DFT results

| crystal | symmetry | system | theory | result | experiment |
|---|---|---|---|---|---|
| TiW2Pt | Ama2 | - | DFT (r2SCAN) | mass density 16.19 g/cc; average distance from each atom to its closest neighbor 2.546 Å; a 5.025 Å; cell parameter along the b axis 7.121 Å; c-axis lattice parameter 7.002 Å; average nearest-neighbor distance at the 14-coordinate W site 2.909 Å | - |
| Zr6AgP2 | P-62m | - | DFT (r2SCAN) | mass density 6.727 g/cc; average distance from each atom to its closest neighbor 2.788 Å; a 7.402 Å; c-axis lattice parameter 3.732 Å; average nearest-neighbor distance at the 6-coordinate Ag site 2.724 Å | - |
| Ba2CdH6 | Fm-3m | - | DFT (r2SCAN) | mass density 4.784 g/cc; average distance from each atom to its closest neighbor 2.191 Å; a 8.173 Å; average nearest-neighbor distance at the 6-coordinate Cd site 1.991 Å | - |
| rock-salt cadmium sulfide | - | (001)-plane biaxial strain: +1% | DFT (r2SCAN) | mass density 5.825 g/cc; average distance from each atom to its closest neighbor 2.709 Å; shortest bond length from S to its first coordination sphere 2.709 Å; distance from S to its farthest first-shell neighbor 2.757 Å; (001) out-of-plane strain -0.780 % | unstrained CdS (hexagonal, P63mc): density 4.82 g/cm³ (298 K) |
| Ti2TaAl5 | Pmm2 | - | DFT (r2SCAN) | mass density 5.372 g/cc; average distance from each atom to its closest neighbor 2.745 Å; a 3.900 Å; cell parameter along the b axis 4.025 Å; c-axis lattice parameter 8.105 Å; average nearest-neighbor distance at the 12-coordinate Ta site 2.831 Å | - |
| spinel magnesium orthogermanate | - | +2.4% strain applied along the [001] axis | DFT (r2SCAN) | mass density 4.348 g/cc; average distance from each atom to its closest neighbor 1.865 Å; shortest bond length from Mg to its first coordination sphere 2.053 Å; distance from Mg to its farthest first-shell neighbor 2.100 Å; avg. transverse strain εT -0.645 % | unstrained Mg2GeO4 (spinel, Fd-3m): density 4.38 g/cm³ |
| Ga5PBi3Sb | Imm2 | - | DFT (r2SCAN) | mass density 6.516 g/cc; average distance from each atom to its closest neighbor 2.633 Å; a 4.328 Å; cell parameter along the b axis 4.329 Å; c-axis lattice parameter 30.69 Å; average nearest-neighbor distance at the 4-coordinate Bi site 2.713 Å | - |
| scheelite-type strontium molybdate | I41/a | - | DFT (r2SCAN) | mass density 4.686 g/cc; average distance from each atom to its closest neighbor 1.909 Å; a 5.411 Å; c-axis lattice parameter 11.98 Å; average nearest-neighbor distance at the 8-coordinate Sr site 2.598 Å | density 4.662 g/cm³ (298 K), a = 5.396, c = 12.025 Å |
| Cr3Si-type V3Pt | - | (001)-plane biaxial strain: +0.8% | DFT (r2SCAN) | mass density 10.44 g/cc; average distance from each atom to its closest neighbor 2.462 Å; shortest bond length from V to its first coordination sphere 2.380 Å; distance from V to its farthest first-shell neighbor 2.948 Å; (001) out-of-plane strain -0.499 % | - |
| Ga2Al3P5 | I-4m2 | - | DFT (r2SCAN) | mass density 3.049 g/cc; average distance from each atom to its closest neighbor 2.367 Å; a 3.868 Å; c-axis lattice parameter 27.33 Å; average nearest-neighbor distance at the 4-coordinate P site 2.368 Å | - |
| Ta2Ti2Ru | I4/mmm | - | DFT (PBEsol) | mass density 11.46 g/cc; average distance from each atom to its closest neighbor 2.747 Å; a 3.134 Å; c-axis lattice parameter 16.48 Å; average nearest-neighbor distance at the 8-coordinate Ti site 2.791 Å | - |
| Rb2SrCdCl6 | Fm-3m | - | DFT (r2SCAN) | mass density 3.042 g/cc; average distance from each atom to its closest neighbor 2.873 Å; a 10.84 Å; average nearest-neighbor distance at the 12-coordinate Rb site 3.835 Å | - |
| BePbGe2P4 | I-4 | - | DFT (r2SCAN) | mass density 4.684 g/cc; average distance from each atom to its closest neighbor 2.318 Å; a 5.683 Å; c-axis lattice parameter 10.65 Å; average nearest-neighbor distance at the 4-coordinate Pb site 2.740 Å | - |
| WNb3SSe7 | P3m1 | - | r2SCAN+D3(BJ) | mass density 6.757 g/cc; average distance from each atom to its closest neighbor 2.558 Å; a 3.401 Å; c-axis lattice parameter 25.70 Å; average nearest-neighbor distance at the 6-coordinate Nb site 2.569 Å | - |
| ZnCdAl3GaO8 | P-1 | - | hybrid DFT (HSE06) | mass density 5.306 g/cc; average distance from each atom to its closest neighbor 1.870 Å; a 5.782 Å; cell parameter along the b axis 5.812 Å; c-axis lattice parameter 5.859 Å; average distance d_avg from Ga to the 4 nearest atoms 1.992 Å | - |
| Co2Zn2Si | P-3m1 | - | DFT (r2SCAN) | mass density 7.242 g/cc; average distance from each atom to its closest neighbor 2.362 Å; a 3.840 Å; c-axis lattice parameter 4.967 Å; average nearest-neighbor distance at the 11-coordinate Zn site 2.632 Å | - |